Within LDA, thallium tetrafluoroaluminate (P4/mmm) (+1.5% uniaxial strain along [001]) is found to have a volume of 13.5 Å3/atom. Experiment gives unstrained TlAlF4 (P4/mmm) a volume of 13.87 Å³/atom (diffraction).
Within PET-OMat-S (machine-learned potential), PbFe2ZrO6 (R3) is found to have a volume of 12.5 Å3/atom.
Within MACE-MPA-0 (machine-learned potential), Ca2Cd6SiGe (P4mm) is found to have a volume of 24.6 Å3/atom.
Within SevenNet-l3i5 (machine-learned potential), BiIn3PAs3 (Amm2) is found to have a volume of 30.3 Å3/atom.
Within PET-OMat-S (machine-learned potential), AlB2N3 (Cmc21) is found to have a volume of 7.3 Å3/atom.
Ti2GeSi3 (C2) was studied in PET-OMat-S (machine-learned potential), where its volume equals 14.7 Å3/atom.
Within optB88-vdW, IrSi2 (Fm-3m) (+2.4% uniaxial strain along [001]) is found to have a volume of 16.0 Å3/atom.
TiVSi4 (Amm2) (+1.2% biaxial strain in the (001) plane) was studied in PET-MAD-S 1.6 (machine-learned potential), where its volume equals 13.6 Å3/atom.
anatase-type stannic oxide (I4_1/amd) (+3% uniaxial strain along [001]) was studied in LDA, where its volume equals 13.6 Å3/atom. Experiment gives unstrained SnO2 (P42/mnm) a volume of 11.91 Å³/atom (diffraction).
Within r2SCAN, Pb2SSe (P-1) is found to have a volume of 28.0 Å3/atom.
Ge5SnSiC5 (Pm) (-1% uniaxial strain along [010]) was studied in PBEsol, where its volume equals 13.8 Å3/atom.
TaNb3As2P2 (Cm) (-1.6% uniaxial strain along [010]) was studied in PET-OMat-S (machine-learned potential), where its volume equals 16.9 Å3/atom.
Within PBE, Sr2ScS3F (I4mm) is found to have a volume of 24.6 Å3/atom.
Within PBEsol, CoB (Pnma) is found to have a volume of 7.6 Å3/atom. When CoB (Pnma) is measured, the volume is 7.86 Å³/atom (diffraction).
MgZn7O8 (C2/m) (+0.5% biaxial strain in the (001) plane) was studied in rigid-ion Morse (force field), where its volume equals 9.2 Å3/atom.
Within LDA, LaFeO3 (Imma) is found to have a volume of 10.8 Å3/atom. Experiment gives LaFeO3 (Pnma) a volume of 12.10 Å³/atom (50 K, diffraction).